Simulation summary

[GGA-PBE] AlBa3As3 in Cmce: cell volume per atom = 33.5 Å3/atom; vs observed: volume 32.33 Å³/atom (200 K, diffraction)
[GGA-PBEsol] Ga3YN4 in P-43m: cell volume per atom = 12.9 Å3/atom
[GGA-PBEsol] ordered Ge0.2Si0.8C in P3m1, under biaxial strain of +1% in the (0001) plane: cell volume per atom = 10.8 Å3/atom
[GGA-PBEsol] NiNaSe2 in C2/c, under biaxial strain of +1% in the (001) plane: cell volume per atom = 20.9 Å3/atom
[PET-OMat-S (machine-learned potential)] RuNiAl2 in P4/mmm, +1% biaxial strain in the (001) plane: cell volume per atom = 13.0 Å3/atom
[GGA-PBE] SnTiPb2O6 in Fm-3m: cell volume per atom = 13.3 Å3/atom
[GGA-PBE] Pb2RbCsF6 in P4/mmm: cell volume per atom = 23.5 Å3/atom
[MACE-MPA-0 (machine-learned potential)] AlTaO4 (aluminum tantalate) in P-4m2: cell volume per atom = 10.2 Å3/atom; vs observed: AlTaO4 (C2/m): volume 11.73 Å³/atom (diffraction)
[SevenNet-0 (machine-learned potential)] CuAg2Co in Pmm2, at 6 GPa: cell volume per atom = 14.3 Å3/atom
[GGA-PBEsol] CO2 (carbon dioxide) in R32: cell volume per atom = 9.2 Å3/atom; vs observed: CO2 (Pa-3): volume 14.82 Å³/atom (150 K, diffraction)
[GGA-PBEsol] Co2KSe2 in I4/mmm: cell volume per atom = 18.9 Å3/atom
[MACE-MPA-0 (machine-learned potential)] Pt2PdNiSi4 in Pm, +2% biaxial strain in the (100) plane: cell volume per atom = 14.7 Å3/atom